First-principles data

crystal & symmetry & system & functional & remark & result & experiment \\
\hline
rock-salt InP & Fm-3m & - & PBEsol & - & bulk modulus B 86 GPa & bulk modulus 130 GPa (NaCl, high-pressure phase, extrapolated to zero pressure, ADXD) \\
ordered W$_{0.25}$Mo$_{0.75}$Te$_2$ & Pmm2 & -1% uniaxial strain along [100] & LDA & - & calculated energy gap 0.72 eV & - \\
SnS$_2$ (tin sulfide) & P4$_2$/mnm & - & PBE & - & softest optical mode frequency at q = 0 (negative if unstable) -78.16 cm^-1 & - \\
Co & Fm-3m & no spin & LDA & - & N(E$_F$) 1.932 states/eV per atom; Fermi velocity averaged over the Fermi surface 3.514 10⁵ m/s; energy difference ΔE relative to the calculation started from ferromagnetic (FM) order 102.3 meV per Co atom & - \\
GeSiN$_2$O & P2$_1$ & -1.5% biaxial strain in the (100) plane & HSE06@PBE & - & calculated energy gap 5.30 eV & - \\
rock-salt NiO & - & -2.4% biaxial strain in the (001) plane & rigid-ion Morse (force field) & - & mean atomic volume 8.9 A^3/atom & unstrained NiO (Fm-3m): volume 9.11 Å³/atom (diffraction) \\
Co$_2$P (cobalt phosphide) & Fm-3m & - & PBEsol & - & softest optical mode frequency at q = 0 (negative if unstable) 311.7 cm^-1 & - \\
TiTaW2Mo4 & P4/mmm & +1.5% biaxial strain in the (001) plane & LDA & - & mean atomic volume 15.6 A^3/atom & - \\
yavapaiite-type BaGeP2O8 & C2/m & -3% uniaxial strain along [100] & PBEsol & - & calculated smallest valence-to-conduction band gap at the same k-point 4.561 eV & - \\
CsCl-type CsH & Pm-3m & +1.5% shear strain between [110] and [001] & PBE & - & average nearest-neighbor distance 3.318 angstrom; shortest Cs nearest-neighbour distance 3.318 angstrom; distance from Cs to its farthest first-shell neighbor 3.365 angstrom & - \\
SiF$_4$ & - & isolated sheet & PBE & - & VBM depth below vacuum 10.66 eV & - \\
Cu2InAlO4 & Imm2 & -0.5% biaxial strain in the (100) plane & PBE & - & distance from Al to its farthest first-shell neighbor 2.008 angstrom; (100) out-of-plane strain 0.420 % & - \\
TiVGe$_2$Si$_2$ & C2 & - & r2SCAN & - & E$_{form}$ -0.33 eV per atom & - \\
CuAu-type NiPt & - & no spin & r2SCAN & doubtful & density of states N(E) averaged over approximately E$_F$ ± 0.4 eV 1.626 states/eV per atom & - \\
CdZn$_2$S$_2$Se & P3m1 & - & PBEsol & - & electron effective mass m* 0.11 mₑ & - \\
ordered MnS$_{0.5}$Se$_{0.5}$ & P3m1 & - & WC & not the ground state & Fermi velocity averaged over the Fermi surface 1.727 10⁵ m/s; largest local magnetic moment (spin contribution) 4.328 Bohr magnetons & - \\
Rb$_2$TaCl$_6$ (rubidium tantalum chloride) & Fm-3m & - & PBEsol & - & bulk modulus B 14 GPa & - \\
TaTi$_2$VSi$_4$ (tantalum titanium vanadium silicide) & Pmm2 & - & PW91 & doubtful: it includes the strain energy of another functional's geometry & E$_{form}$ -0.35 eV per atom & - \\
IrCoSi4 & R-3m & at 1.5 GPa & LDA & - & density of states N(E) averaged over approximately E$_F$ ± 0.2 eV 0.344 states/eV per atom & - \\
ordered Cd$_{0.75}$Zn$_{0.25}$S$_{0.75}$Se$_{0.25}$ & P3m1 & - & PBE & - & E$_{form}$ -0.63 eV per atom & - \\
HfZr$_2$N$_3$ (hafnium zirconium nitride) & P-3m1 & -3% biaxial strain in the (0001) plane, other dimensions held & PBEsol & - & average nearest-neighbor distance 2.208 angstrom; shortest N nearest-neighbour distance 2.194 angstrom; distance from N to its farthest first-shell neighbor 2.250 angstrom & - \\
ordered W$_{0.5}$Mo$_{0.5}$O$_3$ & P2$_1$ & - & PBEsol & - & calculated energy gap 1.22 eV & - \\
ordered YSc$_{0.5}$In$_{0.5}$N$_2$ & Cm & -1% biaxial strain in the (001) plane & r2SCAN & without LO-TO splitting & ω$_{max}$(Γ) 607 cm^-1 & - \\
tetragonal HfO$_2$ & - & - & optB88-vdW & doubtful & hole effective mass m$_h$* harmonically averaged over directions 1.257 mₑ & - \\
MoCrSb$_4$ (molybdenum chromium antimonide) & P2 & -1% biaxial strain in the (010) plane & PET-OMat-S (machine-learned potential) & - & mean atomic volume 23.1 A^3/atom & - \\
Li$_3$Co$_2$NiO$_6$ (lithium cobalt nickel oxide) & C2/m & - & PET-OMat-S (machine-learned potential) & - & G$_{VRH}$ 63.08 GPa; isotropic Young's modulus in the Voigt–Reuss–Hill (VRH) scheme 161.4 GPa; Poisson's ratio from the Hill-averaged bulk and shear moduli 0.279; longitudinal sound speed in the polycrystalline material 6.510 km/s; polycrystalline shear wave velocity 3.605 km/s; Debye temperature from elastic constants 589.0 K & - \\
K$_3$P (potassium phosphide) & P6$_3$/mmc & - & MS2 & doubtful: it includes the strain energy of another functional's geometry & E$_{form}$ -0.26 eV per atom & - \\
pyrargyrite Ag3SbS3 & R3c & -1.2% biaxial strain in the (0001) plane & PBEsol & doubtful: the gap is so narrow that the bands may be crossed or inverted & calculated smallest valence-to-conduction band gap at the same k-point 0.611 eV & - \\
GaInBN$_3$ & Cmcm & - & rev-vdW-DF2 & - & mean atomic volume 11.6 A^3/atom & - \\
ordered Sc$_{0.5}$In$_{0.5}$N & R-3m & - & PBEsol & - & bulk modulus B 191 GPa & - \\
intermetallic HgY & Pm-3m & on the lattice of MgY & MACE-MPA-0 (machine-learned potential) & - & longitudinal sound speed in the polycrystalline material 2.862 km/s; polycrystalline shear wave velocity 1.491 km/s; Debye temperature from elastic constants 164.4 K & - \\
wurtzite AlN & P63mc & +1.6% biaxial strain in the (11-20) plane & PBEsol & - & softest optical mode frequency at q = 0 (negative if unstable) 230.1 cm^-1 & - \\